Si₃C [No. 164] | PET-OMAD-S (machine-learned potential) | volume: 14.5 Å^3/atom
Ti8CO [Fm-3m] | mBEEF | volume: 14.5 Å^3/atom
ordered GeS₀.₅SeTe₀.₅ [No. 156] | rev-vdW-DF2 | volume: 23.8 Å^3/atom
CdSrO₂ [No. 166] | DFT-LDA | volume: 14.1 Å^3/atom
ordered Cd₀.₈Hg₀.₂Se₀.₂Te₀.₈ [No. 82] | Stillinger-Weber (force field) | volume: 32.6 Å^3/atom
PtMo₂Ta [No. 131] | DFT (PBEsol) | volume: 15.8 Å^3/atom
orthorhombic Cu₂GeSe₃, +1% biaxial strain in the (010) plane | r2SCAN meta-GGA | volume: 21.8 Å^3/atom [measured: unstrained Cu2GeSe3 (Cc): volume = 21.48 Å³/atom (293 K, diffraction)]
α-PbO2-type TiO₂, -0.5% biaxial strain in the (001) plane | GFN1-xTB (tight binding) | volume: 9.1 Å^3/atom [measured: unstrained TiO2 (P42/mnm): volume = 10.41 Å³/atom (diffraction)]
Ca₄AsSe₂Cl [No. 139] | DFT (PBEsol) | volume: 25.2 Å^3/atom
La₂SeSCl₂ [No. 31] | HISS+SOC | volume: 24.4 Å^3/atom
kesterite SnMgCu₂S₄ | vdW-DF3-opt2 | volume: 20.7 Å^3/atom
Al₂ScCNO [No. 166] | r2SCAN meta-GGA | volume: 11.1 Å^3/atom
ordered CdS₀.₇₅Se₀.₂₅ [No. 139] | HSE06 hybrid DFT | volume: 21.0 Å^3/atom
Sc₂SbAsO₆ [No. 160], -1.6% biaxial strain in the (10-10) plane | HSE06 hybrid DFT | volume: 14.4 Å^3/atom
Ga5As4P [Imm2] | r2SCAN meta-GGA | volume: 22.2 Å^3/atom
InPOS₃ [No. 1] | HSE06 hybrid DFT | volume: 23.7 Å^3/atom
MgBaO₂ [No. 123] | r2SCAN+D4 | volume: 16.6 Å^3/atom
ordered K₂S₀.₅Se₀.₅ [No. 166] | DFT (PBEsol) | volume: 34.9 Å^3/atom
In₂HgCu₂Se₅ [No. 8] | DFT (PBEsol) | volume: 25.0 Å^3/atom
SnPAsO₆ [No. 149] | MACE-MPA-0 (machine-learned potential) | volume: 12.1 Å^3/atom
TaZrTiSe₆ [No. 156], +0.75% biaxial strain in the (0001) plane | rVV10 | volume: 23.9 Å^3/atom
YVO4 [I41/amd] | r2SCAN meta-GGA | volume: 13.3 Å^3/atom [measured: volume = 13.28 Å³/atom (diffraction)]
CdPt₂B [No. 164] | HSE06 hybrid DFT | volume: 14.6 Å^3/atom
SnTi₂ [No. 189] | PET-OMat-S (machine-learned potential) | volume: 18.9 Å^3/atom [measured: SnTi2 (P63/mmc): volume = 17.81 Å³/atom (diffraction)]